Computed values

| Formula | Space group | Case | Method | Result | observed |
|---|---|---|---|---|---|
| Cr-Mo-Ru compound CrMoRu6 | P-6m2, hexagonal | uniaxial [11-20] strain of +3%, laterally clamped | GGA-PBEsol | average DOS within approximately ±0.2 eV of the Fermi level 1.103 states/eV per atom; strain energy per atom 19.32 meV per atom; uniaxial stress (+ tensile, − compressive) 14.51 GPa | - |
| Y-Pd-Al compound YPd2Al3 | P6/mmm, hexagonal | - | DFT-LDA | average DOS within approximately ±0.2 eV of the Fermi level 0.425 states/eV per atom | - |
| Pt-Bi compound PtBi | P6_3/mmc, hexagonal | constrained to the PtSb lattice | TM | average DOS within approximately ±0.2 eV of the Fermi level 0.441 states/eV per atom | - |
| B1 NpS | - | +0.8% biaxial strain parallel to (001) | DFT-LDA | average DOS within approximately ±0.2 eV of the Fermi level 3.272 states/eV per atom; Fermi velocity averaged over the Fermi surface 1.028 10⁵ m/s; spin polarization ratio near the Fermi energy 79.42 %; largest local magnetic moment (spin contribution) 3.325 Bohr magnetons | unstrained NpS (Fm-3m): ordered moment 0.9 μB (for Np) |
| Ru-Co-Pd-Ni compound RuCo2PdNi4 | P-4m2, tetragonal | - | r2SCAN meta-GGA | average DOS within approximately ±0.2 eV of the Fermi level 0.717 states/eV per atom; spin polarization ratio near the Fermi energy -47.39 %; largest local magnetic moment (spin contribution) 2.085 Bohr magnetons | - |
| AlGa3AsSb3 | P3m1, trigonal | -2% biaxial strain parallel to (0001) | r2SCAN meta-GGA | average DOS within approximately ±0.2 eV of the Fermi level 0.019 states/eV per atom; strain energy per atom 9.870 meV per atom; ⟨σ∥⟩ (tension positive) -2.891 GPa | - |
| Hf-Mo-Mn compound HfMo2Mn | F-43m, cubic | - | r2SCAN meta-GGA | average DOS within approximately ±0.2 eV of the Fermi level 0.792 states/eV per atom; Fermi velocity averaged over the Fermi surface 3.999 10⁵ m/s | - |
| WGeO4 | P4/mmm, tetragonal | at a pressure of 12 GPa | r2SCAN meta-GGA | average DOS within approximately ±0.2 eV of the Fermi level 0.514 states/eV per atom | - |